Calculated properties

PBE gives Mg2Pr [I4_1/amd] a calculated bandgap energy of 0.00 eV. PW91 predicts that the orthorhombic P2W(010) surface (thickness t = 11.1 Å) has a calculated bandgap energy of 0.00 eV. Measurements on bulk P2W (Cmc21) find a band gap of 0 eV (a metal, no gap). GLLB-SC gives fergusonite NbO4Y a calculated bandgap energy of 6.14 eV. In experiments on it, the band gap is 4.4 eV (transmittance). LDA gives a (001) film of LiZn (ca. 7 Å thick, outermost lithium exchanged for cadmium) a calculated bandgap energy of 0.00 eV. HSE06@PBE gives the (11-20) surface of In2GaP3 [P3m1] (4.1 Å film) a calculated bandgap energy of 2.48 eV. LAK gives the ordered Ge0.5Si0.5O2(001) surface [P2_1/c] (thickness t = 7.0 Å) a calculated bandgap energy of 3.79 eV. LDA predicts that a sheet of ordered W0.5Mo0.5Se2 [Pmmn] (4-layer stack) has a calculated bandgap energy of 0.95 eV. Experimentally, W0.5Mo0.5Se2 (monolayer, P63/mmc) has an optical gap of 1.63 eV (monolayer, 12 K, photoluminescence). BLYP gives the C2NbV(10-10) surface [R-3m] (thickness t = 4.4 Å) a calculated bandgap energy of 0.00 eV. PBE+D3 gives the α-quartz BeF2(0001) surface (thickness t = 7.0 Å) a calculated bandgap energy of 7.24 eV. PBE0 gives MgNa2S2 [P-4m2] a calculated bandgap energy of 4.62 eV. PBE gives the (100) surface of BaFe2PAs [I4mm] (7.8 Å film) (remark: doubtful) a calculated bandgap energy of 0.00 eV. HSE03 predicts that ordered Mg0.4Cd0.2Hg0.4S0.4Te0.6 [Cm] has a calculated bandgap energy of 1.16 eV. HSE06 predicts that the (11-20) surface of Cd2ZnTe3 [P3m1] (4.5 Å film) has a calculated bandgap energy of 2.89 eV. optB88-vdW gives ordered Hf0.5Zr0.5SSe [Cm] a calculated bandgap energy of 0.64 eV. PBEsol gives the (11-20) surface of Cd2Zn3S5 [R3m] (3.9 Å film) a calculated bandgap energy of 2.57 eV. PBEsol gives the Al4BSb5(100) surface [Imm2] (thickness t = 4.2 Å) a calculated bandgap energy of 1.23 eV. PBEsol predicts that the (010) surface of delta-CsPbI3 [Pnma] (9.5 Å film) has a calculated bandgap energy of 2.70 eV. PBE0@PBE predicts that ordered CdTe0.75Se0.25 [P-43m] has a calculated bandgap energy of 1.90 eV. HSE06@PBE predicts that ordered Zn0.5Cd0.5S [P-4m2] has a calculated bandgap energy of 2.62 eV. GLLB-SC gives a sheet of 1T-HfS2 (2-layer stack) a calculated bandgap energy of 2.21 eV. As measured, bulk HfS2 (P-3m1) has a band gap of 1.9 eV. PBEsol gives the CsCl-type MnV(110) surface (thickness t = 11.9 Å) (remark: doubtful) a calculated bandgap energy of 0.00 eV. HSE06@PBE predicts that the AlAsIn2P2(11-20) surface [P3m1] (thickness t = 4.2 Å) has a calculated bandgap energy of 2.54 eV. GW (G0W0@PBE) gives chalcopyrite AlLiTe2 a calculated bandgap energy of 3.23 eV. HSE06@PBE predicts that wurtzite CdSe [P63mc] has a calculated bandgap energy of 1.30 eV. Measurements on it find a band gap of 1.74 eV (300 K). LDA gives the OsS2(100) surface [Pnnm] (thickness t = 4.5 Å) a calculated bandgap energy of 0.00 eV. When bulk OsS2 (Pa-3) is measured, the optical gap is 2.0 eV (300 K, direct). PBE0@PBE predicts that the (11-20) surface of Cd2SeTe [P3m1] (4.5 Å film) has a calculated bandgap energy of 3.59 eV. PBE gives the (0001) surface of hexagonal La2O3 [P-3m1] (18.6 Å film) a calculated bandgap energy of 3.94 eV. As measured, bulk La2O3 (P-3m1) has a band gap of 6.0 eV. HSE06 predicts that CsPt2Se3 [R-3m] has a calculated bandgap energy of 1.76 eV. PBEsol gives a sheet of Zr2Sn2S4TeSe3 a calculated bandgap energy of 0.00 eV. LAK gives the O5Ta2(010) surface [Pmmn] (thickness t = 19.5 Å) a calculated bandgap energy of 1.54 eV. Experimentally, bulk O5Ta2 (phase not stated) has a band gap of 3.9 eV. HSE06@PBE predicts that the ordered Ge0.4Si0.6(100) surface [C2/m] (5.7 Å film with H-terminated surfaces) has a calculated bandgap energy of 2.30 eV. rVV10 gives a sheet of Sb2SnTe4 [R-3m] (2-layer stack) a calculated bandgap energy of 0.34 eV.